1. orthorhombic Zn₂Ge₂PAs₃ (space group No. 38): r²SCAN formation enthalpy -0.17 eV atom⁻¹
2. CoCuSb (space group F-43m): optPBE-vdW cell volume per atom 17.4 A^3/atom
3. orthorhombic Mg₃HfTi₂Pt₆ (space group No. 65): r²SCAN formation enthalpy -0.99 eV atom⁻¹
4. orthorhombic V₆Cr₅Al (space group No. 71): GGA-PBEsol compression modulus 222 GPa
5. Mg4Rh2IrAu (space group R-3m): mBEEF N(E) within ~0.2 eV of EF 0.363 states/eV per atom
6. trigonal NbMoCo (space group No. 156): mBEEF magnetization M 0.49 μB/atom
7. orthorhombic NiTiO₃ (space group No. 62): HSE06 magnetization M 0.40 μB/atom [expt.: NiTiO3 (R-3): saturation moment per atom = 0.446 μB (in a saturating field, 1.5 K, pulsed-field magnetisation)]
8. trigonal NaCaLuF₆ (space group No. 143): GGA-PBEsol computed smallest direct gap 7.257 eV
9. hexagonal ZrMo₆P₄ (space group No. 187): HSE06 N(E) within ~0.4 eV of EF 0.500 states/eV per atom
10. Hf2SSe3 (space group P3m1), -3% biaxial strain in the (0001) plane: r2SCAN+D3(BJ) relative change in the (0001) interplanar spacing 1.262 %
11. trigonal InGa₃Al₄N₈ (space group No. 156), at 3 GPa: SevenNet-0 (machine-learned potential) cell volume per atom 11.5 A^3/atom
12. γ-GaSe (space group R3m), +0.5% uniaxial strain along [11-20]: rev-vdW-DF2 computed energy band gap 0.61 eV [expt.: unstrained GaSe (R3m): band gap = 2.0 eV]
13. tetragonal Ti₂RuNiAs₂ (space group No. 122): GGA-PBEsol reciprocal of the direction-averaged inverse hole effective mass 0.656 m_0
14. rhombohedral Ge₃AsO₄F₃ (space group No. 146), at 4 GPa: GGA-PBEsol reciprocal of the direction-averaged inverse hole effective mass 2.130 m_0
15. rhombohedral BaScB₂O₆ (space group No. 148), uniaxial [11̄00] strain of +2%: r²SCAN computed energy band gap 0.00 eV
16. PtCo3 (space group Imm2): LDA orbital part of the moment on the most strongly magnetic element 0.067 Bohr magnetons
17. orthorhombic MgRuCuZn (space group No. 47), +1.2% equibiaxial strain in (001): HSE06 computed energy band gap 0.00 eV
18. rhombohedral Hf₂GaC (space group No. 160), at 8 GPa: GGA-PBEsol average electron speed at the Fermi level 5.728 10⁵ m/s
19. orthorhombic CClN (space group No. 59), at 1.5 GPa: r2SCAN+D3(BJ) (remark: doubtful) reciprocal of the direction-averaged inverse hole effective mass 2.596 m_0
20. orthorhombic HfTiO₄ (space group No. 65): SevenNet-0 (machine-learned potential) compression modulus 207 GPa [expt.: HfTiO4 (columbite-type (alpha-PbO2), disordered cations, Pbcn): bulk modulus = 147 GPa (ceramic, 300 K, high-pressure x-ray diffraction)]
21. rhombohedral AsNi₂GaO₆ (space group No. 146), fixed SbNi₂GaO₆ cell: GGA-PBEsol computed energy band gap 0.00 eV
22. Li2ScInS4 (space group P2221): GGA-PBEsol cell volume per atom 22.4 A^3/atom
23. SnSi5CGe5 (space group P3m1): PET-OMAD-S (machine-learned potential) compression modulus 78 GPa
24. tetragonal Mg₂Hg₂ZnTe₅ (space group No. 119), +2% equibiaxial strain in (001): GGA-PBEsol computed smallest direct gap 0.497 eV
25. MgCdZn5O7 (space group R3m): r²SCAN computed smallest direct gap 0.833 eV
26. tetragonal Cs₂CoH₄ (space group No. 139): GGA-PBEsol ρ 3.452 g/cm3, mean nearest-neighbour (NN) spacing 1.995 angstrom, lattice parameter a 6.264 angstrom, cell length c 8.063 angstrom, mean Co-site bond distance (CN = 4) 1.568 angstrom
27. rhombohedral CdZrO₃ (space group No. 167): r²SCAN cell volume per atom 13.0 A^3/atom
28. MgVN2 (space group R-3m), spins ferromagnetic: GGA-PBEsol N(E) within ~0.4 eV of EF 0.470 states/eV per atom, spin polarisation in the vicinity of the Fermi level 6.97 %, Hill shear modulus 168.9 GPa, Hill-averaged Young's modulus 406.0 GPa, elastic stiffness constant C11 467.6 GPa, elastic stiffness constant C12 85.69 GPa
29. trigonal ScCu₃P₂ (space group No. 164): PET-OMat-S (machine-learned potential) cell volume per atom 14.0 A^3/atom
30. orthorhombic Ag₂O₃ (space group No. 43): HSEsol computed smallest direct gap 1.848 eV
31. orthorhombic W₄Ir₂PtAg (space group No. 25), +1% equibiaxial strain in (001): rSCAN N(E) within ~0.2 eV of EF 0.502 states/eV per atom
32. tetragonal AgLiWO₄ (space group No. 82): evGW0@r2SCAN computed smallest direct gap 5.638 eV